{"compound": "Na2Ag2SeTe", "space_group": "P4mm", "method": "GGA-PBEsol", "lowest optical phonon frequency at Γ (imaginary shown as negative) [1/cm]": 45.93}
{"compound": "MgMn6Sn6", "space_group": "P6/mmm", "measured": "a = 5.52, c = 9.043 Å (powder XRD)", "method": "GGA-PBE", "a-axis lattice constant [Å]": 5.444, "c-axis length [Å]": 8.965}
{"compound": "LaLuGa2O6", "space_group": "P4/mmm", "method": "GGA-PBE", "calculated energy band gap [eV]": 3.2}
{"compound": "ilmenite nickel titanium trioxide", "system": "-2.4% uniaxial strain parallel to [1-100]", "method": "PET-OMat-S (machine-learned potential)", "energy relative to the unstrained structure [meV/atom]": 4.417, "uniaxial stress (+ tensile, − compressive) [GPa]": -5.626}